With DFT-PBEsol, we obtain for GaBP2 (R3m) (+1% axial strain in the [0001] direction) (remark: without LO-TO splitting) a top optical phonon of 710 cm⁻¹. Calculations on PtPd2NiSi4 (Pm) (biaxial ε_∥ = -1.5%, (001) plane) with DFT-PBEsol yield a longest distance from Ni to its first shell of neighbours of 2.433 Å and a strain normal to the (001) plane of 1.524 %. Calculations on hexagonal CuSe with r2SCAN+D3(BJ) yield a volume of 19.5 Å³ per atom. In the lab, CuSe (P63/mmc) shows a volume of 19.31 Å³/atom (diffraction). Calculations on FeNi2 (I4/mmm) with DFT-PBEsol yield a net moment of 1.24 μB per atom. As measured, FeNi2 (alloy, Fm-3m) has a saturation moment per atom of 1.444 μB (2 K, SQUID). With DFT-r2SCAN, we obtain for Ag3SnP7 (P2_1/m) (biaxial ε_∥ = +3%, (001) plane) a longest distance from Sn to its first shell of neighbours of 2.893 Å and a strain normal to the (001) plane of -1.227 %. With MACE-MPA-0 (machine-learned potential), we obtain for HfV (Pm-3m) (remark: not the ground state) an energy of formation of 0.18 eV per atom. With GFN1-xTB (tight binding), we obtain for GeSi2 (Imm2) (at a pressure of 1 GPa) (remark: without LO-TO splitting) a top optical phonon of 444 cm⁻¹. With rev-vdW-DF2, we obtain for Nb3MoSe8 (Pmm2) (+3% biaxial strain in the (010) plane) a volume of 22.5 Å³ per atom. Calculations on zinc-blende GaN with PBE0@PBE yield a computed band gap of 3.39 eV. In experiments on it, the band gap is 3.3 eV (zincblende, low temperature). With DFT-r2SCAN, we obtain for delafossite AgTaN2 a lattice constant a of 3.142 Å, a lattice constant c of 18.90 Å, a density of 9.764 g/cm³, a mean distance to the nearest neighbour of 2.098 Å, a shortest distance from Ag to its first shell of neighbours of 2.098 Å and a longest distance from Ag to its first shell of neighbours of 2.098 Å. When it is measured, a = 3.141, c = 18.81 Å (powder). With HSE06@PBE, we obtain for a freestanding sheet of Sb2Te3 (both in-plane lattice constants changed by -2%) an electron affinity of 3.80 eV. With HSE06@PBE, we obtain for GaAl5N6 (P3m1) a computed band gap of 4.83 eV.